Simulation summary

GeSi9 (space group Imm2) | HSE06 | theoretical E_gap 1.10 eV
Ca2Cd2AsS2Cl (space group Imm2), on the lattice of Ca2Mg2AsS2Cl | r²SCAN (remark: without LO-TO splitting) | highest-frequency Γ mode without LO–TO splitting 310 cm-1
O2Te (space group C2) | HSE06 | theoretical min. direct gap 3.941 eV [observed: O2Te (alpha-O2Te (paratellurite), P41212): smallest direct gap 3.79 eV (powder, diffuse reflectance spectroscopy)]
AgAuTi4 (space group Cmmm) | OFR2 | ΔH_f -0.22 eV per atom
PbTe (space group P63/mmc), -1.2% biaxial strain in the (11-20) plane | LC-ωPBE+SOC | theoretical min. direct gap 3.043 eV | elastic strain energy 2.234 meV per atom | mean biaxial stress (tension positive) -0.868 GPa [observed: unstrained PbTe (rocksalt, Fm-3m): smallest direct gap 0.32 eV (300 K)]
F (space group R-3m), at 3 GPa | rVV10 | frequency of the lowest Γ-point optical mode (negative values denote imaginary frequencies) 62.58 cm-1
NiAs-type BaO (space group P63/mmc), +2% biaxial strain in the (10-10) plane | AM05 | volume 20.7 Å3/atom
BaNa2SiTe4 (space group I-42m) | BLYP | directionally averaged hole effective mass (harmonic mean) 0.758 m_0